Calculated properties

PBEsol+D3 gives Te2As2Se (space group R-3m, rhombohedral) an elastic stiffness coefficient c44 of 42.28 GPa and a Poisson's ratio (Hill) of 0.245.

vdW-DF3-opt1 predicts that AuHf (space group Pmma, orthorhombic) has an electronic density of states near the Fermi level (within about 0.2 eV) of 1.026 states/eV per atom and an average band velocity magnitude at EF of 3.431 10⁵ m/s.

r2SCAN+rVV10 predicts that V4Ni (space group C2/m) (+3% biaxial strain in the (001) plane, other dimensions held) has an electronic density of states near the Fermi level (within about 0.2 eV) of 1.027 states/eV per atom, an E_strained − E_unstrained of 29.82 meV atom⁻¹ and a mean biaxial stress (tension positive) of 12.07 GPa.

PBEsol+DMFT gives Nb4Al (space group I4/m, tetragonal) a max. long-lived d moment (PM state) of 0.107 Bohr magnetons, a maximum short-time (τ = 0) d-shell moment of 1.740 Bohr magnetons and a quasiparticle mass enhancement 1/Z of 1.117.

BEEF-vdW predicts that ZnAlPSe (space group R3m) has a computed Eg of 2.02 eV.

PBEsol predicts that Ti3Y (space group P63/mmc, hexagonal) has a bulk resistivity at room temperature of 71.6 micro-ohm cm.

r2SCAN gives MnSn2 (space group Pnnm) (remark: not the ground state; doubtful: it includes the strain energy of another functional's geometry) a formation energy of 0.15 eV per atom. In the lab, MnSn2 (tetragonal, I4/mcm) shows a formation enthalpy of -27.4 kJ/mol (298 K).

r2SCAN+SOC gives CuAlWNb (space group Pmm2, orthorhombic) (at the lattice parameters of NbWIrCu) a computed Eg of 0.00 eV.

PBEsol predicts that Au5W (space group R32, rhombohedral) has an elastic stiffness coefficient c44 of 17.45 GPa, a Poisson's ratio (Hill) of 0.412, a polycrystalline longitudinal sound velocity of 3.612 km s⁻¹, a transverse elastic wave velocity in the polycrystal of 1.397 km s⁻¹ and a θD from the mean sound velocity of 184.6 K.

PBEsol gives Pb5S2Se2Te (space group R3m, rhombohedral) (uniaxial strain ε = -1% along [0001]) a frequency of the lowest Γ-point optical mode (negative values denote imaginary frequencies) of 31.17 cm^-1.

PET-MAD-S 1.6 (machine-learned potential) gives Al6CuAg (space group P4/mmm, tetragonal) a formation energy of -0.02 eV per atom.

HISS gives Sn2Cu (space group Fm-3m, cubic) a frequency of the lowest Γ-point optical mode (negative values denote imaginary frequencies) of 107.6 cm^-1.

rVV10 gives SnGe2S5Te (space group P1, triclinic) a frequency of the lowest Γ-point optical mode (negative values denote imaginary frequencies) of 64.05 cm^-1.

CHGNet 0.3.0 (machine-learned potential) predicts that IrVSb (space group F-43m, cubic) (at 2.5 GPa) has a frequency of the lowest Γ-point optical mode (negative values denote imaginary frequencies) of 90.76 cm^-1.

evGW@r2SCAN gives β-SeO2 (space group Pmc21) (+1.6% biaxial strain in the (001) plane, other dimensions held) a computed Eg of 6.24 eV.

r2SCAN predicts that NiCr4AgS8 (space group F-43m, cubic) (remark: doubtful) has a frequency of the lowest Γ-point optical mode (negative values denote imaginary frequencies) of 94.77 cm^-1.

PBEsol gives TlRbCs2F4 (space group P2/m, monoclinic) a computed Eg^dir of 4.223 eV.

r2SCAN predicts that Mg2RaTeS2 (space group Immm, orthorhombic) (at the lattice parameters of RaMg2SeS2) (remark: without LO-TO splitting) has a highest Γ-point phonon frequency of 350 cm^-1.

SG4 gives BaGeF4 (space group Amm2, orthorhombic) (remark: without LO-TO splitting) a highest Γ-point phonon frequency of 385 cm^-1.

r2SCAN predicts that CaSrBa2O4 (space group P2/m, monoclinic) (shear strain of +3.6% between the [100] and [010] directions) (remark: without LO-TO splitting) has a highest Γ-point phonon frequency of 439 cm^-1.

HSE06 predicts that cubic antiperovskite Ca3GeO (space group Pm-3m, cubic) has a frequency of the lowest Γ-point optical mode (negative values denote imaginary frequencies) of 106.0 cm^-1.

CHGNet 0.3.0 (machine-learned potential) predicts that Hg5CdTe6 (space group P3m1, trigonal) (uniaxial strain ε = -1.6% along [0001]) (remark: without LO-TO splitting) has a highest Γ-point phonon frequency of 115 cm^-1.

DD-PBE0 gives Hg2SbI2 (space group P-1, triclinic) a computed Eg of 1.84 eV.

PET-OMat-S (machine-learned potential) predicts that In2AlGaP2Sb2 (space group Pm) (remark: without LO-TO splitting) has a highest Γ-point phonon frequency of 344 cm^-1.

PBEsol predicts that Bi3AgO6 (space group P2/m, monoclinic) has a unit-cell edge length a of 3.922 Å, a cell length b of 5.664 Å, a c-axis lattice parameter of 6.916 Å, a mass per unit volume of 9.165 g/cm3, an average nearest-neighbor distance of 2.138 Å and a conventional-cell β of 101.6 deg.

PBEsol gives GaIrLaN (space group P4/nmm, tetragonal) (at the lattice parameters of LaPtGaN) a bulk resistivity at room temperature of 58.1 micro-ohm cm.

HSE12 gives Ge4Si3C (space group P3m1, trigonal) a computed Eg of 0.00 eV.

r2SCAN gives rutile-type chromium(IV) oxide (remark: not the ground state) a unit-cell edge length a of 4.445 Å, a c-axis lattice parameter of 2.880 Å, a mass per unit volume of 4.904 g/cm3 and an average nearest-neighbor distance of 1.886 Å. Experiment gives it a = 4.423, c = 2.918 Å (rutile, powder XRD) and a density of 4.9 g/cm³.

PET-OMAD-S+D3(BJ) (machine-learned potential) gives SnGeSe4 (space group C2/m) (-1.5% biaxial strain in the (100) plane) an E_strained − E_unstrained of 3.119 meV atom⁻¹ and a mean biaxial stress (tension positive) of -1.575 GPa.

PBEsol gives Pb4MgS4Se (space group C2/m, monoclinic) a θD from the mean sound velocity of 232.1 K.

LDA predicts that copper(II) sulphide (space group P63mc, hexagonal) has an electronic density of states near the Fermi level (within about 0.4 eV) of 0.729 states/eV per atom.

AM05 predicts that Mo8W (space group I4/mmm, tetragonal) has an electronic density of states near the Fermi level (within about 0.2 eV) of 0.604 states/eV per atom.